AcTe [Fm-3m] by DFT-PBEsol => net magnetic moment 0.00 μB per atom
Rb2Te2 [Pbam] by r2SCAN, of the electrons alone => birefringence 0.726, refractive index 2.359
cubic BaLiCl<sub>3</sub> [Pm-3m, cubic] by time-dependent r2SCAN => main peak of electron energy loss by TDDFT 24.5 eV
rhombohedral La<sub>2</sub>GeSiSe [R3m, rhombohedral] by DFT-PBEsol => phonon-limited resistivity at 300 K along the best direction 27.86 μΩ cm, ratio of the highest to the lowest resistivity by direction 5.74, phonon-limited resistivity at 77 K by Ziman's formula 6.15 μΩ cm, rise of the phonon-limited resistivity with temperature at 300 K 0.37 % per K, Drude lifetime of the electrons at 300 K 7.8 fs, plasma energy in PBEsol 4.05 eV
triclinic ordered CsGeBr<sub>1.5</sub>Cl<sub>1.5</sub> [P1, triclinic] by r2SCAN+rVV10 => net magnetic moment 0.00 μB per atom
orthorhombic FeNi<sub>2</sub>LiO<sub>4</sub> [Imma, orthorhombic] by r2SCAN+U => formation energy -1.56 eV per atom
demicheleite-(Cl) (BiSCl) [Pnma], temperature: 300, bands: hse06, carriers: electrons, doping: 19 by AMSET (r2SCAN's bands fitted to HSE06's, with spin-orbit coupling) => mobility of electrons at 300 K by AMSET 10 cm²/(V s), mobility of electrons at 300 K by AMSET along the second-best axis 7 cm²/(V s), share of polar phonons in the pure crystal's scattering of electrons at 300 K 98 %, rate at which polar phonons scatter electrons in the pure crystal at 300 K 232.8 per ps, Seebeck coefficient with 10¹⁹ electrons per cm³ at 300 K by AMSET -264 μV/K
hexagonal NbSbS<sub>2</sub> [P-6m2, hexagonal] by r2SCAN, from the optical spectrum => plasma energy of the free electrons 5.34 eV
tetragonal Zn<sub>2</sub>GeS<sub>4</sub> [I-4, tetragonal] by DFT (r2SCAN) => density 3.81 g/cm³, energy above competing phases 19 meV/atom, cohesive energy 3.38 eV/atom
cubic Pd<sub>6</sub>LuNaB<sub>2</sub> [Fm-3m, cubic] by DFT (r2SCAN) => density 9.49 g/cm³, cohesive energy 4.70 eV/atom, states at Fermi level 0.76 per eV per atom
orthorhombic Zn<sub>2</sub>NCl [Ima2, orthorhombic] by r2SCAN+rVV10 => volume 16.8 Å³ per atom
trigonal PbTlBa [P3m1, trigonal], wavelength: 800, thickness: 10 by PBEsol, for the best-conducting or the mean polarisation => energy of the lowest plasmon for the best-conducting or the mean polarisation 8.89 eV, photon energy at which transitions between bands give an ε2 of 1 for the best-conducting or the mean polarisation 0.50 eV
PtHg4 [Im-3m] by DFT (r2SCAN) => density 13.36 g/cm³, energy above competing phases -88 meV/atom, cohesive energy 1.66 eV/atom, states at Fermi level 0.21 per eV per atom
cubic SrGe<sub>3</sub> [Pm-3m, cubic] by r2SCAN, from the optical spectrum => plasma energy of the free electrons 4.83 eV
trigonal Zn<sub>3</sub>LuNa<sub>2</sub>Ge<sub>3</sub> [P3m1, trigonal] by DFT (r2SCAN) => volume 19.8 Å³ per atom
tetragonal Pt<sub>4</sub>PaTh<sub>2</sub> [I-42d, tetragonal] by DFT-PBE => net magnetic moment 0.00 μB per atom
LiCrSe2 [I41/amd] by r2SCAN+rVV10 => largest atomic moment 2.94 μB, magnetisation 0.48 T, size of the spin polarisation at Fermi level 99 %, lead of parallel spins over the best other order 5.1 meV per magnetic atom
rhombohedral SnAgCl<sub>3</sub> [R3c, rhombohedral] by r2SCAN+rVV10 => volume 27.0 Å³ per atom
triclinic Hg<sub>2</sub>LiSbF<sub>6</sub> [P1, triclinic] by DFT (r2SCAN) => calculated least direct gap 2.95 eV
triclinic W<sub>2</sub>TbNaO<sub>8</sub> [P1, triclinic] by DFT (r2SCAN) => formation energy -2.73 eV per atom
rhombohedral ScTlO<sub>2</sub> [R-3m, rhombohedral] by r2SCAN, of the electrons alone, at long wavelengths => refractive index 2.806, birefringence 0.458
orthorhombic aluminum orthovanadate [Imma, orthorhombic] by DFT (r2SCAN) => volume 9.5 Å³ per atom
monoclinic Y<sub>2</sub>C<sub>6</sub>O<sub>12</sub> [C2/m, monoclinic] by hybrid DFT (HSE06) => calculated least direct gap 4.40 eV, density 2.00 g/cm³
orthorhombic tin(II) sulfide [Pnma, orthorhombic] by vdW-DF-cx => volume 23.5 Å³ per atom [measured: volume 24.54 Å³/atom (diffraction)]